compound & space group & case & functional & calculated energy gap [eV] & experiment \\
\hline
rock-salt AgCl & - & ε_biax = +2.4% in the (111) plane, all other strains zero & GGA-PBE & 0.91 & unstrained AgCl (Fm-3m): band gap 3.2 eV (indirect) \\
wurtzite AlN & P63mc & +0.5% biaxial strain in the (0001) plane & GW (G0W0@PBE) & 5.54 & unstrained AlN (2H, P63mc): band gap 6.2 eV (direct) \\
In3GaO6 & #146 & biaxially strained by -1.6% in the (0001) plane & HSE & 3.21 & - \\
Nb2S3Se & P-6m2 & P3m1 order with 15% unlike pairs & PBE+D3(BJ) & 0.00 & - \\
In8Te3Se3S2 & #6 & - & r²SCAN+D3(BJ) & 0.71 & - \\
In2Ga2As3Sb & #38 & - & r²SCAN & 0.00 & - \\
Ba2FeNbO6 & #123 & ε_biax = +2% in the (001) plane, all other strains zero & GGA-PBEsol & 0.00 & - \\
BaCaHf2O6 & #123 & - & HSE06+D3(BJ) & 5.22 & - \\
Sb6Se2Te7 & #12 & - & HSE & 0.44 & - \\
ZnCdHg2S2Te2 & #156 & biaxially strained by +2% in the (0001) plane & DFT-LDA & 0.00 & - \\
In2AlAsSb2 & #156 & pressure: 2 GPa & HSE & 0.17 & - \\
Ta2WMoS8 & #8 & [010]–[100] shear strain: +3% & PBE+D3(BJ) & 0.00 & - \\
AlIn2GaO6 & #146 & - & HSE06@PBE & 3.41 & - \\
wurtzite ZnO & P63mc & on the lattice of MgO & GGA-PBEsol & 0.78 & unstrained ZnO (wurtzite, P63mc): band gap 3.37 eV (bulk) \\
Ba2HfO4 & #139 & - & GGA-PBE & 3.45 & - \\
B3 AlP & - & [001] axis strained by +3%, remaining dimensions unchanged & GGA-PBE & 1.59 & unstrained AlP (F-43m): band gap 2.4 eV (300 K) \\
ZrNbCN & P4mm & - & DFT-LDA & 0.00 & - \\
InGaN2 & #156 & - & r²SCAN & 0.70 & In0.5Ga0.5N (alloy, wurtzite, P63mc): band gap 1.75 eV (film, 295 K, optical absorption) \\
Mg2SiO4 & Fd-3m & -1.6% uniaxial strain along [110] & GGA-PBEsol & 4.92 & unstrained Mg2SiO4 (forsterite, Pnma): band gap 8.7 eV (300 K, normal-incidence specular reflectance) \\
Cd4S3Se & P3m1 & -1.5% biaxial strain in the (0001) plane, other dimensions held & B3LYP & 1.92 & - \\
BaSrTi2O6 & #8 & biaxially strained by +3% in the (001) plane & r²SCAN & 2.78 & Ba0.5Sr0.5TiO3 (alloy, Pm-3m): optical gap 3.2 eV (film, spin-coated at 8000 rpm on Si, annealed at 850 C, Tauc plot from reflectance) \\
Pb2CGe & #160 & - & RPBE+D3 & 0.00 & - \\
ZrPCl & #156 & biaxially strained by -1.6% in the (0001) plane & HSE06@PBE & 2.40 & - \\
wurtzite ZnSe & P63mc & +2% biaxial strain in the (0001) plane, other dimensions held & GLLB-SC & 1.96 & unstrained ZnSe (wurtzite, P63mc): band gap 2.8 eV \\